How well do first-principles methods describe C50H56F4N4S2 (P-1)?

Volume: calculated: rVV10 9.075 Å³/atom | expt.: 9.86 Å³/atom (293 K, diffraction)